{"formula": "magnesium dioxide (MgO₂)", "sg": "Pa3̄", "case": "bismuth substituting for magnesium (BiMg), 1 in 16", "xc": "RS-DDH", "remark": "doubtful: a hybrid seldom loses a moment, so this one has probably kept a false state from its start", "calculated widest gap in the density of states around E_F [eV]": 3.987, "calculated electronic gap between occupied and empty levels [eV]": 0.000, "total magnetization of the cell [μ_B]": 0.000, "highest spin moment of any atom [μ_B]": 0.000, "measured": "MgO2 (Pa-3): optical gap = 4.41 eV (nanostructure, UV-Vis absorption)"}
{"formula": "BaSrSnO4", "sg": "Cmcm", "case": "La substituting for Sr, 1 in 6", "xc": "HSE06", "calculated widest gap in the density of states around E_F [eV]": 3.959, "calculated electronic gap between occupied and empty levels [eV]": 0.000}
{"formula": "GeO₁₀Si₄", "sg": "Cm", "case": "fluorine substituting for oxygen (FO) (site 3 of 7), 1 in 20", "xc": "PBE0", "calculated widest gap in the density of states around E_F [eV]": 3.973, "calculated electronic gap between occupied and empty levels [eV]": 2.159, "total magnetization of the cell [μ_B]": 1, "highest spin moment of any atom [μ_B]": 0.186}
{"formula": "weberite-type Na₂O₇Te₂", "xc": "TASK", "calculated widest gap in the density of states around E_F [eV]": 2.038, "calculated electronic gap between occupied and empty levels [eV]": 2.038}
{"formula": "chalcopyrite silver indium disulfide", "case": "silicon substituting for silver (SiAg), 1 in 10", "xc": "r2SCAN", "calculated widest gap in the density of states around E_F [eV]": 0.824, "calculated electronic gap between occupied and empty levels [eV]": 0.000, "measured": "undoped AgInS2 (chalcopyrite, I-42d): band gap = 1.9 eV (direct, at unspecified low temperature, electroreflectance)"}
{"formula": "AlAuS₂", "sg": "R3̄m", "case": "neutral sulfur monovacancy (VS), 64-atom cell", "xc": "HSE06", "calculated widest gap in the density of states around E_F [eV]": 2.502, "calculated electronic gap between occupied and empty levels [eV]": 2.502}
{"formula": "AlMgNbRu", "sg": "F4̄3m", "case": "neutral ruthenium on the aluminum site (RuAl), 32-atom cell", "xc": "HSE06", "calculated widest gap in the density of states around E_F [eV]": 0.374, "calculated electronic gap between occupied and empty levels [eV]": 0.374, "total magnetization of the cell [μ_B]": 5, "highest spin moment of any atom [μ_B]": 2.211}
{"formula": "MgCd5S2Se4", "sg": "R3", "case": "Zn substituting for Cd (next to 1 S and 3 Se), 1 in 10", "xc": "PBE0", "calculated widest gap in the density of states around E_F [eV]": 2.755, "calculated electronic gap between occupied and empty levels [eV]": 2.755}
{"formula": "Ge₄SeSn₃Te₆", "sg": "R3m", "case": "arsenic substituting for selenium (AsSe), 1 in 4", "xc": "HSE06", "calculated widest gap in the density of states around E_F [eV]": 0.293, "calculated electronic gap between occupied and empty levels [eV]": 0.000}
{"formula": "K₂Se₄SnZr", "sg": "P2/m", "case": "neutral interstitial selenium (Seᵢ), 32-atom cell", "xc": "SOGGA11-X", "calculated widest gap in the density of states around E_F [eV]": 2.158, "calculated electronic gap between occupied and empty levels [eV]": 2.158, "total magnetization of the cell [μ_B]": 0.000, "highest spin moment of any atom [μ_B]": 0.000}
{"formula": "Al₂ClITe₂", "sg": "Cm", "case": "neutral tellurium monovacancy (VTe) (site 2 of 2), 36-atom cell", "xc": "MN15", "calculated widest gap in the density of states around E_F [eV]": 3.470, "calculated electronic gap between occupied and empty levels [eV]": 3.470}
{"formula": "sphalerite (zinc monosulfide)", "case": "selenium substituting for zinc (SeZn), 1 in 27", "xc": "HSE06", "calculated widest gap in the density of states around E_F [eV]": 2.270, "calculated electronic gap between occupied and empty levels [eV]": 2.270, "measured": "undoped ZnS (zincblende, F-43m): band gap = 3.85 eV (19 K, measured value quoted from literature)"}
{"formula": "CdHg3Te4", "sg": "P-4m2", "case": "In substituting for Hg (site 2 of 2), 1 in 12", "xc": "HSE06", "calculated widest gap in the density of states around E_F [eV]": 0.208, "calculated electronic gap between occupied and empty levels [eV]": 0.000}
{"formula": "LiNbO3-type magnesium titanium trioxide", "sg": "R3c", "case": "tellurium substituting for titanium (TeTi), 1 in 8", "xc": "HISS", "calculated widest gap in the density of states around E_F [eV]": 3.668, "calculated electronic gap between occupied and empty levels [eV]": 3.668, "measured": "undoped MgTiO3 (R-3): band gap = 3.7 eV (298 K)"}
{"formula": "barium metatitanate (BaTiO₃)", "sg": "Amm2", "case": "silver substituting for titanium (AgTi), 1 in 8", "xc": "r2SCAN", "calculated widest gap in the density of states around E_F [eV]": 1.878, "calculated electronic gap between occupied and empty levels [eV]": 0.000, "measured": "undoped BaTiO3 (tetragonal perovskite): band gap = 3.2 eV (approximate value)"}
{"formula": "YC3O6H3", "sg": "R3m", "case": "neutral H vacancy, 26-atom cell", "xc": "GW (G0W0@HSE06)", "calculated widest gap in the density of states around E_F [eV]": 5.269, "calculated electronic gap between occupied and empty levels [eV]": 5.269}
{"formula": "orthorhombic silicon(IV) selenide", "case": "rhenium substituting for silicon (ReSi), 1 in 16", "xc": "HISS", "calculated widest gap in the density of states around E_F [eV]": 1.729, "calculated electronic gap between occupied and empty levels [eV]": 1.729, "total magnetization of the cell [μ_B]": 1, "highest spin moment of any atom [μ_B]": 0.649, "measured": "undoped SiSe2 (phase not stated): band gap = 2.4 eV"}
{"formula": "CdHg₄SSe₄", "sg": "Imm2", "case": "neutral selenium monovacancy (VSe) (site 2 of 4), 30-atom cell", "xc": "r2SCAN", "calculated widest gap in the density of states around E_F [eV]": 0.709, "calculated electronic gap between occupied and empty levels [eV]": 0.709}
{"formula": "Si2CN4", "sg": "Aea2", "case": "Ru substituting for Si, 1 in 8", "xc": "mBJ", "remark": "doubtful", "calculated widest gap in the density of states around E_F [eV]": 1.733}
{"formula": "LiCrP2O7", "sg": "P21", "case": "neutral O vacancy (site 1 of 7), 44-atom cell", "xc": "DD-RSH-CAM", "calculated widest gap in the density of states around E_F [eV]": 5.554, "calculated electronic gap between occupied and empty levels [eV]": 5.554, "total magnetization of the cell [μ_B]": 12, "highest spin moment of any atom [μ_B]": 2.690}
{"formula": "TaIrSi", "sg": "F-43m", "xc": "HSEsol", "calculated widest gap in the density of states around E_F [eV]": 1.401, "calculated electronic gap between occupied and empty levels [eV]": 1.401}
{"formula": "La₂MoO₆", "sg": "I4₁/acd", "case": "iron substituting for molybdenum (FeMo), 1 in 4", "xc": "HSE06", "calculated widest gap in the density of states around E_F [eV]": 1.821, "calculated electronic gap between occupied and empty levels [eV]": 1.821, "total magnetization of the cell [μ_B]": 2, "highest spin moment of any atom [μ_B]": 1.638, "measured": "La2MoO6 (I41/acd): optical gap = 3.65 eV (at an unstated temperature, by reflection spectroscopy, on a powder)"}
{"formula": "α-lithium magnesium nitride", "sg": "F4̄3m", "case": "neutral lithium monovacancy (VLi), 48-atom cell", "xc": "HSE06", "calculated widest gap in the density of states around E_F [eV]": 3.554, "calculated electronic gap between occupied and empty levels [eV]": 0.000, "measured": "undoped LiMgN (alloy, Fm-3m): band gap = 3.3 eV"}
{"formula": "barium monotelluride (BaTe)", "sg": "Pm3̄m", "case": "neutral interstitial tellurium (Teᵢ), 32-atom cell", "xc": "optB88-vdW", "calculated widest gap in the density of states around E_F [eV]": 0.321, "calculated electronic gap between occupied and empty levels [eV]": 0.321}